Computed values

Mn3Fe3Si2P (P-62m), transition: Curie by PBE force theorem, Monte Carlo → Curie temperature from the magnetic force theorem 1008 K
SrMn4Bi5 (P-6m2), transition: Curie by PBE force theorem, Monte Carlo → Curie temperature from the magnetic force theorem 504 K
Heusler Co2FeGe (Fm-3m), transition: Curie by PBE force theorem, Monte Carlo → Curie temperature from the magnetic force theorem 875 K [experiment: Curie temperature 1000 K]
CrVTe2I (Pnma), transition: Curie by PBE force theorem, Monte Carlo → Curie temperature from the magnetic force theorem 188 K
VMnRh2 (Fm-3m), transition: Curie by PBE force theorem, Monte Carlo → Curie temperature from the magnetic force theorem 339 K
Fe7P (Im-3m), transition: Curie by PBE force theorem, Monte Carlo → Curie temperature from the magnetic force theorem 1018 K
CoMn2F6 (P-31m), transition: Curie by PBE force theorem, Monte Carlo → Curie temperature from the magnetic force theorem 268 K
AgRhF6 (P-1), transition: Curie by PBE force theorem, Monte Carlo → Curie temperature from the magnetic force theorem 71 K
TiFe (Cmmm), transition: Curie by PBE force theorem, Monte Carlo → Curie temperature from the magnetic force theorem 362 K
LiCo5 (C2/m), transition: Curie by PBE force theorem, Monte Carlo → Curie temperature from the magnetic force theorem 1387 K
Co2TiSi (Fm-3m), transition: Curie by PBE force theorem, Monte Carlo → Curie temperature from the magnetic force theorem 420 K [experiment: Curie temperature 380 K (L2_1)]
Heusler Co2VSi, transition: Curie by PBE force theorem, Monte Carlo → Curie temperature from the magnetic force theorem 415 K
MnRuCl6 (C2/c), transition: Curie by PBE force theorem, Monte Carlo → Curie temperature from the magnetic force theorem 205 K
Co6Zn (R-3), transition: Curie by LDA force theorem, Monte Carlo → Curie temperature from the magnetic force theorem 917 K
Co6IrPd (Fm-3m), transition: Curie by PBE force theorem, Monte Carlo → Curie temperature from the magnetic force theorem 1034 K
half-Heusler MnPdSb, transition: Curie by PBE force theorem, Monte Carlo → Curie temperature from the magnetic force theorem 591 K [experiment: Curie temperature 500 K]
Lu6VSb2 (P-62m), transition: Curie by PBE force theorem, Monte Carlo → Curie temperature from the magnetic force theorem 31 K
Ba2CrRuO6 (R-3m), transition: Curie by PBE force theorem, Monte Carlo → Curie temperature from the magnetic force theorem 563 K